Computed values

crystal  space group  case  functional  result  measured
orthorhombic Mo₄Co₂CuNi  Pmm2, #25  -  PBEsol  computed band gap 0.0 eV  -
tetragonal Nb₄CrFe₃  P4/mmm, #123  -  PET-OMat-S (machine-learned potential)  lowest optical phonon at the zone centre (negative if imaginary) 63.50 cm⁻¹  -
tetragonal InGaAlSb₃  I4mm, #107  -  PET-MAD-S 1.6 (machine-learned potential)  lowest optical phonon at the zone centre (negative if imaginary) 33.72 cm⁻¹  -
triclinic C₇H₉NO₂S  P1, #1  at a pressure of 1 GPa  SevenNet-0+D3(BJ) (machine-learned potential)  volume 9 Å³/atom  C7H9NO2S (P1) at ambient pressure: volume 10.14 Å³/atom (295 K, diffraction)